| Compound | Space group | System | experiment | Functional | Remark | Result |
|---|---|---|---|---|---|---|
| In2Al3PAs4 | Cm | (010) surface, 8.2 Å film | - | r²SCAN | - | ionization energy 5.5 eV |
| MgHfSn2 | No. 166 | (11-20) slab, 8.3 Å thin film | - | AM05 | doubtful: it includes the strain energy of another functional's geometry | surface energy 1.0 J/m2 |
| ZrSn2S4Se2 | No. 12 | sheet, 2-layer-thick film | - | r2SCAN+D3(BJ) | - | mean electron effective mass 0.80 m_e |
| Cs2TeCl4I2 | I4/mmm | (101) surface, 18.8 Å film | - | optPBE-vdW | - | ionization energy 6.0 eV |
| CsKCuBrCl6 | I-4m2 | - | - | TM | doubtful | hole mass (harmonic mean over directions) 0.487 m_e |
| NaPdTl2F6 | No. 139 | (100) slab, 11.9 Å thin film | - | PBEsol | - | work function 5.3 eV |
| Ag2Cr2TiSe6 | P-31m | - | - | MACE-MPA-0 (machine-learned potential) | - | bulk modulus 57 GPa |
| SrRuO3 | No. 140 | - | SrRuO3 (Pnma): ordered moment = 1.4 μB (for Ru, neutron powder diffraction) | r2SCAN+rVV10 | - | density of states within about 0.4 eV of the Fermi level 0.291 states/eV per atom; spin polarisation near the Fermi level -78.51 %; largest spin moment on one atom 1.243 μB |
| Pb7STe6 | C2/m | Na substituting for Pb (site 4 of 4), 1 in 21 | - | LAK | doubtful: it includes the strain energy of another functional's geometry | substitution energy -0.2 eV |
| Rb2In2Se3S | Pm | - | - | GW (G0W0@r2SCAN) | - | computed band gap 2.3 eV |
| MgCu2SiSe3Te | Cm | (010) surface, 8.2 Å film | - | optPBE-vdW | - | ionization energy 5.7 eV |
| BaSr2CrF8 | No. 2 | (110) slab, 3.5 Å thin film | - | HSE06 | - | computed band gap 4.8 eV |
| Ti3Al7 | No. 12 | (110) slab, 7.5 Å thin film | - | r²SCAN | - | surface energy 1.8 J/m2 |
| HfZr5GaBi2 | No. 38 | - | - | LAK | doubtful: it includes the strain energy of another functional's geometry | formation energy -0.4 eV/atom |
| Tl2TiO3 | Pnma | (100) surface, 6.3 Å film | - | PBEsol | - | surface energy 0.3 J/m2 |
| Ta2Ru2GaAl | Amm2 | - | - | r²SCAN | - | density of states within about 0.4 eV of the Fermi level 0.572 states/eV per atom |
| Cu2CdSiS2Te2 | C2 | Sb substituting for Te, 1 in 8 | - | r²SCAN | - | lattice constant a 12.32 Å; lattice constant b 5.789 Å; lattice constant c 5.798 Å; mean distance from the doped site to its 4 nearest neighbours 2.606 Å; change in volume per atom -0.034 % |
| Ca3InN3 | Cmcm | - | - | SevenNet-l3i5 (machine-learned potential) | - | bulk modulus 63 GPa |
| Zr4Nb2C3N3 | No. 12 | W_{Zr}, 1 of 12 replaced | - | r²SCAN | - | density of states within about 0.4 eV of the Fermi level 0.263 states/eV per atom |
| NbCo2Te3 | No. 11 | sheet, 2-layer-thick film | - | HSE06 | - | computed band gap 0.0 eV |
| ScAuZnIn | No. 216 | (110) slab, 9.4 Å thin film | - | PBEsol | - | density of states within about 0.2 eV of the Fermi level 0.488 states/eV per atom |
| YSc2Al | No. 99 | In_{Al}, 1 of 8 replaced | - | HSE06 | - | substitution energy -0.1 eV |
| W2SnTe2S2Se2 | P1 | - | - | rev-vdW-DF2 | - | density 7.327 g/cm³; mean distance to the nearest neighbour 2.538 Å; lattice constant a 6.791 Å; lattice constant b 7.678 Å; lattice constant c 9.732 Å; mean distance from S to its 3 nearest neighbours 2.545 Å |
| AgBO2 | No. 15 | (001) slab, 5.7 Å thin film | - | PBEsol | - | ionization energy 6.4 eV |
| Mo2N3 | No. 8 | (010) slab, 17.1 Å thin film | - | vdW-DF2 | doubtful: it includes the strain energy of another functional's geometry | surface energy 2.1 J/m2 |
| Cu2MgZnP4O14 | No. 5 | - | - | mBJ | - | largest spin moment on one atom 0.855 μB |
| Ag2GaAl4 | No. 166 | - | - | r²SCAN | - | lattice constant a 2.971 Å; lattice constant c 45.29 Å; density 5.661 g/cm³; mean distance to the nearest neighbour 2.745 Å; shortest distance between two atoms 2.726 Å |
| Cu2GeS3 | No. 36 | - | - | SevenNet-0 (machine-learned potential) | - | volume 19 Å³/atom |
| Pb5CdS6 | No. 12 | (010) slab, 18.5 Å thin film | - | HISS | - | computed band gap 1.4 eV |
| AgHS | No. 39 | sheet, 2-layer-thick film | - | rev-vdW-DF2 | - | computed band gap 1.7 eV |
| Pd9Cu2Bi | No. 123 | Au_{Pd} (site 2 of 4), 1 of 18 replaced | - | r²SCAN | - | density of states within about 0.4 eV of the Fermi level 0.752 states/eV per atom |
| Pd13In3 | No. 38 | neutral V_{Pd} (site 2 of 7), Pd-rich environment, 32 atoms per supercell | - | PBEsol | - | formation energy 1.5 eV |